According to HSE06, Zr substituting for Ca in Ca2SnO4 (Pbam) (1 in 8) has a calculated widest band gap in the vicinity of the Fermi level of 2.300 eV and a calculated ε(lowest unoccupied) − ε(highest occupied) of 1.574 eV. In the lab, undoped Ca2SnO4 (Pbam) shows a band gap of 5.05 eV.

According to HISS, Eu substituting for Sr (14-fold site) in Sr5Bi3 (P63/mcm) (1 in 20) (remark: doubtful) has a cell spin magnetic moment of 7 μ_B.

According to r²SCAN, a neutral palladium vacancy (site 5 of 5) in tetragonal PtPd12In3 (No. 123) (32-atom cell) has a mean density of states in a window of roughly ±0.4 eV centred on EF of 0.870 states/eV per atom.

According to GGA-PBEsol, orthorhombic AgCu5 (010) (No. 65) (10.9 Å film) has a work function φ of 4.68 eV.

According to r²SCAN, K substituting for Ra in RaHfO3 (Pm-3m) (1 in 8) has a calculated widest band gap in the vicinity of the Fermi level of 4.297 eV and a calculated ε(lowest unoccupied) − ε(highest occupied) of 0.000 eV.

According to WC, Hf substituting for V (site 2 of 2) in Sc3VO6 (R-3) (1 in 4) has a cell spin magnetic moment of 7 μ_B and a maximum local spin moment of 2.129 μ_B.

According to HISS, Hg substituting for In in Pd3In (Pmmn) (1 in 8) has a mean density of states in a window of roughly ±0.4 eV centred on EF of 0.255 states/eV per atom.

At the r²SCAN level, a thin film exposing the (11-20) face of Zr3O (about 11 Å thick, with Ti for the outermost Zr) shows a mean density of states in a window of roughly ±0.2 eV centred on EF of 0.635 states/eV per atom, a spin polarization P close to the Fermi level of 12.62 % and a maximum local spin moment of 1.142 μ_B.

At the LDA level, tetragonal Sn3Ge5S2Se4Te2 (No. 107) (remark: doubtful: it includes the strain energy of another functional's geometry) shows a ΔE_mix vs. P4mm Sn4SSe2Te and P4mm Ge4SSe2Te of -1.808 meV per atom.

According to HSE06, tetragonal Mg3Sc4Ru (110) (No. 123) (11.4 Å film) has a calculated Eg of 0.00 eV.

According to rev-vdW-DF2, trigonal HgBr2 (No. 164) has a calculated widest band gap in the vicinity of the Fermi level of 1.370 eV and a calculated ε(lowest unoccupied) − ε(highest occupied) of 1.370 eV. In experiments on HgBr2 (Cmc21), the band gap is 3.5 eV (end member of Hg(Br,I)2 series).

At the BEEF-vdW level, orthorhombic BaScAuTe3 (110) (No. 63) (8.3 Å film) shows a CBM depth below vacuum of 3.57 eV.

At the r2SCAN+D4 level, neutral antisite mercury on the sulfur sublattice (next to 4 Hg) in tetragonal CdHg2S3 (No. 119) (30-atom cell, from the pure elements) shows a ΔEf of 2.43 eV.

According to r2SCAN+D3(BJ), orthorhombic ZnP2 (No. 33) has a calculated smallest valence-to-conduction band gap at the same k-point of 2.016 eV. In the lab, ZnP2 (P41212) shows a smallest direct gap of 2.46 eV (optical spectra).

At the GGA-PBEsol level, monoclinic Ru3Co5Ni2 (No. 8) shows a ΔEf of 0.11 eV atom⁻¹.

According to rVV10, a two-dimensional crystal of monoclinic IrCo3Te8 (No. 12) (1 layer) has a work function φ of 5.03 eV.

At the BEEF-vdW level, a thin film exposing the (110) face of MgAg2Cu (about 11 Å thick) shows a calculated Eg of 0.00 eV.

According to r²SCAN, hexagonal Pb6SeS5 (No. 189) (remark: doubtful: the gap is so narrow that the bands may be inverted) has an orientationally averaged effective hole mass (harmonic average) of 0.082 m_e.

According to BEEF-vdW, a nickel-for-palladium substitution (10-fold site) in a sheet of Pd5SnSe2 (1 in 20) (remark: doubtful: it includes the strain energy of another functional's geometry) has a substitution energy E_sub of 0.18 eV.

According to HSE06, hexagonal Sc2SeS (11-20) (No. 194) (7.3 Å film) (remark: doubtful: it includes the strain energy of another functional's geometry) has an E_surf of 1.07 J/m^2.

According to HSE06, a neutral fluorine vacancy in cubic AgTeF6 (No. 225) (32-atom cell, from the pure elements) (remark: doubtful: it includes the strain energy of another functional's geometry) has a ΔEf of 1.12 eV.

At the LDA level, a phosphorus-for-tellurium substitution (next to 4 Zn) in trigonal HgZn2S2Te (No. 156) (1 in 8) shows a calculated ε(lowest unoccupied) − ε(highest occupied) of 0.000 eV.

According to r²SCAN, cubic Ba2RuIrGa6 (No. 225) has a mean density of states in a window of roughly ±0.4 eV centred on EF of 0.359 states/eV per atom.

According to WC, a barium-for-calcium substitution (next to 6 Au and 2 Pd) in monoclinic Ca6PdAu5 (No. 12) (1 in 18) has a mean density of states in a window of roughly ±0.4 eV centred on EF of 0.568 states/eV per atom.

At the rVV10 level, rock-salt InP (No. 225) shows a mean density of states in a window of roughly ±0.4 eV centred on EF of 0.524 states/eV per atom.

At the MACE-MPA-0+D3(BJ) (machine-learned potential) level, Mg4HgSeTe4 (Imm2) shows a Hill shear modulus of 12.58 GPa, a polycrystalline Young's modulus (Hill) of 34.22 GPa, a highest Gamma-point phonon wavenumber of the calculated cell of 286.1 cm-1, a Poisson's ratio (Voigt–Reuss–Hill average) of 0.360, a vL (polycrystal) of 3.545 km s⁻¹ and a vt (polycrystal) of 1.659 km s⁻¹.

At the r²SCAN level, a neutral strontium vacancy in monoclinic SrGeN2 (No. 14) (32-atom cell) shows a cell spin magnetic moment of 2 μ_B and a maximum local spin moment of 0.593 μ_B.

At the EV93 level, tetragonal Cu2ZnBr4 (101) (No. 121) (14.9 Å film) shows an ionization potential (IP) of 4.92 eV.

According to BEEF-vdW, tetragonal ScPd2Cu (No. 139) (remark: doubtful: it includes the strain energy of another functional's geometry) has a ΔEf of -0.66 eV atom⁻¹.

At the SevenNet-0 (machine-learned potential) level, tetragonal Ni5Ga2Sb (No. 139) shows a cell volume per atom of 12.8 A^3/atom.

At the HSE06 level, a niobium-for-tungsten substitution in monoclinic CrWN2 (No. 8) (1 in 8) (remark: doubtful: it includes the strain energy of another functional's geometry) shows a substitution energy E_sub of -2.61 eV.

At the r²SCAN level, Ta substituting for Nb in NbSn5 (Pmma) (1 in 4) shows a length of lattice vector a of 9.859 Å, a b-axis length of 4.098 Å, a c lattice constant of 7.385 Å, a mean dopant–neighbour distance over the 9 closest atoms of 2.926 Å and a change in average atomic volume of 0.039 %.